DFT results

tetragonal La2TiGaO6 (P4/mmm, tetragonal) / GGA-PBEsol / DOS near E_F (about ±0.2 eV): 0.342 states/eV per atom / spin polarization near the Fermi level: 40.45 % / maximum site-projected spin moment: 0.387 μ_B
NbHfP (Pnma) / GGA-PBE / average volume per atom: 17.2 Å3/atom
monoclinic TiSe2O6 (P21/c, monoclinic) / GGA-PBE / E_form: -1.51 eV atom⁻¹
HfZrS3O (Amm2) / LDA / DOS near E_F (about ±0.2 eV): 0.048 states/eV per atom
Nb3V2N5 (Amm2), +1% biaxial strain in the (100) plane / GGA-PBE / DOS near E_F (about ±0.2 eV): 0.155 states/eV per atom
Bi2Te3, 2D sheet / GGA-PBE (remark: doubtful) / harmonic mean of the directional hole effective masses: 0.530 mₑ
rhombohedral V2MnCoAs2 (R3m, rhombohedral) / HSEsol / calculated minimum direct band gap: 1.124 eV
rhombohedral ordered LiTa0.5Nb0.5O3 (R3, rhombohedral), +1.2% uniaxial strain along [0001] / LDA / calculated band-gap energy: 3.36 eV
rock-salt ZrC / GGA-PBE / DOS near E_F (about ±0.2 eV): 0.154 states/eV per atom / Fermi velocity averaged over the Fermi surface: 5.577 10⁵ m/s / Voigt–Reuss–Hill shear modulus: 162.5 GPa / modulus of elasticity (Hill average): 392.2 GPa / C11: 461.5 GPa / C12: 103.8 GPa [experimental value: shear modulus 162 GPa (298 K), Young's modulus 407 GPa (single crystal), C11 472 GPa (rock salt, single crystal), C12 100 GPa (roughly, at room temperature, from phonon dispersion curves)]
colquiriite-type LiCaCrF6, spins alternating (0001) planes / GGA-PBE (remark: doubtful: it includes the strain energy of another functional's geometry) / energy relative to the FM-initialized state: -0.23 meV per Cr atom
Ba2AgAuP2 (P-6m2) / GGA-PBE / E_form: -0.82 eV atom⁻¹
orthorhombic Hf2WTiO8 (Cmm2, orthorhombic), -3.6% uniaxial strain along [001] / PET-OMat-S (machine-learned potential) / average volume per atom: 12.0 Å3/atom
BiInSe3, 2D sheet, +3.6% uniaxial strain in its plane, at right angles to a shortest lattice vector / r²SCAN / ionisation energy: 6.13 eV
Zr6Co7Al16 (Fm-3m), -1% uniaxial strain along [001] / PET-MAD-S 1.6 (machine-learned potential) / ΔE vs. the undeformed cell: 0.659 meV per atom / uniaxial tensile stress (negative in compression): -1.457 GPa
rock-salt RbBr (Fm-3m) / GGA-PBE / one-third of the trace of the high-frequency dielectric tensor: 2.463 / zero-frequency electronic refractive index (directional average): 1.569 / double refraction (n_e − n_o): 0.000 [experimental value: electronic permittivity 2.34, refractive index 1.553 (powder, at 589 nm, grain immersion in white light)]
Rb2VOF4 (Cmcm) / PBE+U / magnetic moment per atom: 0.12 Bohr magnetons per atom
tetragonal ordered Mg0.5Zn0.5O (P-4m2, tetragonal) / AM05 / calculated minimum direct band gap: 1.994 eV [experimental value: Mg0.5Zn0.5O (alloy, P63mc): band gap 4.5 eV (film)]
monoclinic InLiMoO4 (Cm, monoclinic) / HSE06@PBE / calculated band-gap energy: 3.47 eV
tetragonal CaPd2Ge2 (I4/mmm, tetragonal), +3% biaxial strain in the (001) plane / PET-OMAD-S (machine-learned potential) / ΔE vs. the undeformed cell: 9.518 meV per atom / mean biaxial stress (tension positive): 2.648 GPa
Y2Ga3N5 (I4/mmm), on the lattice of Y2Sc3N5 / MACE-MPA-0 (machine-learned potential) (remark: without LO-TO splitting) / highest Γ-point phonon frequency: 713 cm^-1
tetragonal Pr2SnAu2 (P4/mbm, tetragonal) / GGA-PBEsol / crystallographic density D_x: 10.85 g cm⁻³ / mean nearest-neighbour (NN) spacing: 2.934 Å / unit-cell parameter a: 7.963 Å / unit-cell edge length c: 3.835 Å / Au-site bond distance averaged over the first neighbor shell: 2.806 Å
MgS (P63mc), -2% biaxial strain in the (0001) plane / LDA / average volume per atom: 21.9 Å3/atom [experimental value: unstrained MgS (Fm-3m): volume 17.61 Å³/atom (diffraction)]
hexagonal La2HfN2Se2 (P-6m2, hexagonal) / r²SCAN / average volume per atom: 21.3 Å3/atom
monoclinic Ta3Nb3AsP5 (Cm, monoclinic) / GGA-PBEsol / unit-cell parameter a: 11.82 Å / unit cell dimension b: 3.336 Å / unit-cell edge length c: 10.00 Å / crystallographic density D_x: 9.229 g cm⁻³ / mean nearest-neighbour (NN) spacing: 2.517 Å / β (conventional cell): 106.3 deg
LaAgO3 (Pm-3m), at 15 GPa / r²SCAN / unit-cell parameter a: 3.959 Å / crystallographic density D_x: 7.890 g cm⁻³ / mean nearest-neighbour (NN) spacing: 2.143 Å / shortest Ag–X distance (X in the first shell): 1.979 Å / d_max from Ag to its first coordination shell: 1.979 Å / volumetric strain: -7.307 %
GePb3C6 (Cm) / GGA-PBE / crystallographic density D_x: 7.152 g cm⁻³ / mean nearest-neighbour (NN) spacing: 1.818 Å / unit-cell parameter a: 20.88 Å / unit cell dimension b: 2.722 Å / unit-cell edge length c: 6.276 Å / β (conventional cell): 94.00 deg
orthorhombic WP2 / LDA / d_max from W to its first coordination shell: 2.472 Å
Hg5S4Se (R3m) / GGA-PBE / E_form: -0.14 eV atom⁻¹
Sc5InN6 (P2/m), +1% uniaxial strain along [010] / GGA-PBE / average volume per atom: 11.8 Å3/atom
tetragonal FeP2F12 (I-42d, tetragonal) / r²SCAN / maximum site-projected spin moment: 3.750 μ_B
rhombohedral ordered AlP0.5As0.5 (R3m, rhombohedral), at 0.5 GPa / GGA-PBE / volumetric strain: -0.659 %
hexagonal CuAl3 (P-6m2, hexagonal) / GGA-PBEsol / DOS near E_F (about ±0.2 eV): 0.340 states/eV per atom